Simulation summary

Ag₄CuAl₅ (#123), on the lattice of Rh4CuAl5
functional: WC
density of states within about 0.2 eV of the Fermi level: 0.316 states/eV per atom

CF2OS (P21/c), -0.75% biaxial strain in the (010) plane
functional: r2SCAN+rVV10
remark: doubtful
hole mass (harmonic mean over directions): 3.171 m_e

ZrSeTe (P3m1)
functional: rev-vdW-DF2
volume: 27.6 Å³/atom

Ti₆P₃Se₄S₂ (#12)
functional: r2SCAN+D3(BJ)
density: 4.555 g/cm³
mean distance to the nearest neighbour: 2.462 Å
lattice constant a: 6.028 Å
lattice constant b: 10.44 Å
lattice constant c: 9.021 Å
β of the conventional cell: 102.6 °

Pb₃GeSe₄ (#166)
functional: PET-OMAD-S (machine-learned potential)
shear modulus (Hill average): 24.75 GPa
Young's modulus (Hill average): 64.00 GPa
elastic constant C11: 82.67 GPa
elastic constant C12: 25.82 GPa
elastic constant C13: 43.83 GPa
elastic constant C33: 71.25 GPa

NaNCO (R3m), +2.4% biaxial strain in the (0001) plane
functional: DFT-LDA
hole mass (harmonic mean over directions): 2.472 m_e
energy relative to the unstrained cell: 2.155 meV/atom
mean in-plane stress, positive in tension: 1.074 GPa

V₆Cu₃Ag (#38)
functional: vdW-DF2
density of states within about 0.2 eV of the Fermi level: 0.813 states/eV per atom

Ca₃NbFe₂S₉ (#164), on the lattice of Sr3NbFe2S9
functional: r2SCAN meta-GGA
mean distance to the nearest neighbour: 2.501 Å
mean distance from the Ca site to its 12 nearest neighbours: 3.372 Å

BSe (R-3m)
functional: DFT-LDA
electron effective mass: 0.34 m_e

Ag₂InF₅ (#63)
functional: HSE06 hybrid DFT
computed band gap: 2.79 eV

CaPt2AlSn (P4/nmm), -2% uniaxial strain along [110]
functional: r2SCAN meta-GGA
lattice constant a: 4.230 Å
lattice constant c: 11.33 Å
density: 9.444 g/cm³
mean distance to the nearest neighbour: 2.717 Å
shortest distance from Ca to its first shell of neighbours: 3.207 Å
longest distance from Ca to its first shell of neighbours: 3.673 Å

Ni₇GaAs₂ (#139)
functional: MS-B86bl
formation energy: -0.28 eV/atom

Cr4Fe (I4/m)
functional: MACE-MPA-0 (machine-learned potential)
remark: without LO-TO splitting
highest zone-center phonon: 277 cm-1

RhNiAgIr3 (Amm2)
functional: DFT-LDA
remark: doubtful: it includes the strain energy of another functional's geometry
formation energy: 0.42 eV/atom

SiSSe (#14), -1% uniaxial strain along [001]
functional: rev-vdW-DF2
volume: 24.7 Å³/atom

V₃Cu (#65)
functional: GGA-PBEsol
bulk modulus: 189 GPa

monoclinic CaGe₂O₅
functional: r2SCAN meta-GGA
volume: 11.5 Å³/atom
expt.: CaGe2O5 (P1): volume = 11.28 Å³/atom (diffraction)

C₈H₆BrN₃O₂ (#2), -2.4% biaxial strain in the (001) plane
functional: rVV10
energy relative to the unstrained cell: 1.745 meV/atom
mean in-plane stress, positive in tension: -1.242 GPa

LaInCl6 (C2/c), on the lattice of YInCl6
functional: rev-vdW-DF2
mean distance to the nearest neighbour: 2.622 Å
mean distance from the La site to its 6 nearest neighbours: 2.766 Å

HfTa₂S₂Se₄ (#156)
functional: r2SCAN+rVV10
computed band gap: 0.00 eV

PtBiS (P213)
functional: HSE06 hybrid DFT
formation energy: -0.37 eV/atom

CaScPb₆ (#123)
functional: r2SCAN meta-GGA
density: 9.664 g/cm³
mean distance to the nearest neighbour: 3.385 Å
lattice constant a: 4.876 Å
lattice constant c: 9.601 Å
mean distance from the Pb site to its 12 nearest neighbours: 3.430 Å

Ba₂CoPtN (#123), at 4 GPa
functional: DFT-LDA
remark: doubtful: the average over energy may be far from the value at the Fermi level itself, and can even change the other way
density of states within about 0.4 eV of the Fermi level: 0.570 states/eV per atom

WO₃ (#113)
functional: PET-OMAD-S (machine-learned potential)
volume: 13.9 Å³/atom
expt.: WO3 (P21/c): volume = 13.22 Å³/atom (diffraction)